DFT (r2SCAN) gives La₂IrTa₃O₁₂ (101̄1) (space group #162) (remark: may be polar) a surface energy of 1.25 J/m².
hybrid DFT (HSE06) predicts that Li₂SrSiO₄ (space group #121) has a calculated band gap of 6.94 eV.
DFT (r2SCAN) gives Ni₆GaTe₂ (space group #65) a shear modulus of 50 GPa and a Young's modulus of 131 GPa.
hybrid DFT (HSE06) predicts that RbLa2InO5 (space group Pnma) has a calculated least direct gap of 4.32 eV.
r2SCAN+rVV10 predicts that TcTe₇S₄O₂₇F (space group #1) (remark: the magnetic order is undecided) has a largest atomic moment of 2.21 μB, a magnetisation of 0.08 T and a lead of parallel spins over the best other order of -1 meV per magnetic atom.
hybrid DFT (HSE06) predicts that half-Heusler NbIrGe has a volume of 17.7 Å³ per atom. Measurements on NbIrGe (Pnma) find a volume of 15.52 Å³/atom (diffraction).
r2SCAN+U gives La₂CoHfO₆ (space group #14) a lowest optical vibration at Γ of 76 cm⁻¹.
DFT (r2SCAN) predicts that Cu₂TiF₆ (space group #136) has a bulk modulus of 76 GPa.